DFT results

compound & symmetry & case & theory & calculated band gap [eV] & experiment \\
\hline
Si2TiZr & Pm, #6 & - & DFT-PBE & 0.00 & - \\
HgCd3S2Se2 & P3m1 & on the lattice of HgZn3S2Se2 & DFT-PBEsol & 0.40 & - \\
Li7NbO6 & R3, #146 & biaxial ε_∥ = -2%, (0001) plane & DFT (r2SCAN) & 4.35 & - \\
Bi2Se3 (bismuth(III) selenide) & R-3m, #166 & - & LAK & 0.00 & band gap = 0.3 eV (quintuple-layer structure, ARPES) \\
M'-LuTaO4 & P2/c & - & DFT-PBEsol & 3.98 & - \\
BrIK2 & P4/mmm, #123 & - & GW (G₀W₀@PBE) & 5.04 & - \\
Ge3Si3N8 & P-6 & - & DFT-PBE & 3.27 & - \\
MgO2Zn & C2/m, #12 & at 10 GPa & PBE0@PBE & 5.21 & Mg0.5Zn0.5O (alloy): band gap = 4.5 eV (film, metastable solid solution) \\
YInAlN3 & P3m1 & - & PBE+rVV10L & 1.58 & - \\
HgZnS2 & P3m1 & -0.8% uniaxial strain along [0001] & rSCAN & 0.84 & - \\
spinel CdGa2O4 & Fd-3m & -1% biaxial strain in the (001) plane & PBE+D3(BJ) & 1.82 & unstrained CdGa2O4 (Fd-3m): band gap = 3.5 eV (powder, diffuse reflectance) \\
ReS4W & P-6m2, #187 & at 4.5 GPa & rev-vdW-DF2 & 0.00 & - \\
Ge3Si7 & R3m, #160 & at 6 GPa & rVV10 & 0.26 & Si0.7Ge0.3 (alloy, amorphous): optical gap = 1.5 eV (film, hydrogenated (a-SiGe:H), Tauc plot) \\
beta-germanium monotelluride & - & - & DFT (r2SCAN) & 0.18 & GeTe (amorphous): optical gap = 0.5 eV (300 K, photon energy where absorption coefficient is 100 cm-1, optical absorption) \\
SnO2 (stannic oxide) & P42/nmc, #137 & at the lattice parameters of ZrO2 & HSE03 & 2.24 & unstrained SnO2 (phase not stated): band gap = 3.6 eV (macroscopic bulk) \\
CuIPSb & P3m1, #156 & - & DFT (LDA) & 0.00 & - \\
GeSi3 & R3m, #160 & - & GW (G₀W₀@PBE) & 1.07 & - \\
In2AlP2As & P3m1 & - & PBE0@PBE & 1.84 & - \\
ReS3TeZr & P3m1, #156 & - & LAK & 0.00 & - \\
SnGeO4 & P-3m1 & -2% biaxial strain in the (0001) plane & hybrid DFT (HSE06) & 3.52 & - \\
NbRu6Ta & P4/mmm, #123 & biaxial ε_∥ = +1.6%, (001) plane & DFT (LDA) & 0.00 & - \\
wurtzite GaP & P63mc & - & GW (G₀W₀@PBE) & 2.02 & GaP (P63mc): band gap = 2.19 eV (nanostructure, film, 10 K, photoluminescence excitation) \\
Al3As2Sb & P3m1, #156 & - & PBE0 & 1.99 & - \\
Hf2KLaO6 & P4/mmm, #123 & at 6 GPa & GW (G₀W₀@PBE) & 5.07 & - \\
Be2CdN2 & P-3m1, #164 & at the lattice parameters of MgBe2N2 & DFT (LDA) & 2.69 & - \\
AuPd5Sn2 & Amm2, #38 & at 4 GPa & WC+SOC & 0.00 & - \\
Al2GaO6Sc & R3, #146 & (0001) plane strained biaxially by +4.5%, remaining dimensions unchanged & HSEsol & 4.71 & - \\
Al3Co2Ni & P-3m1, #164 & - & DFT-PBE & 0.00 & - \\
rock-salt LiCl & Fm-3m & -1% biaxial strain in the (001) plane & HSE06@PBE & 7.83 & unstrained LiCl (rock-salt, Fm-3m): band gap = 9.5 eV (approximate) \\
Pb2ZrTiO6 (PZT 50/50) & Fm-3m, #225 & - & DFT (LDA) & 2.30 & - \\
WS2 (tungsten disulphide) & P63/mmc, #194 & biaxial ε_∥ = -1.5%, (0001) plane & DFT (LDA) & 0.87 & WS2 (P63/mmc): band gap = 1.3 eV (single crystal, p-type) \\
MoTe2 (molybdenum ditelluride) & - & sheet & PBE0@PBE & 2.36 & - \\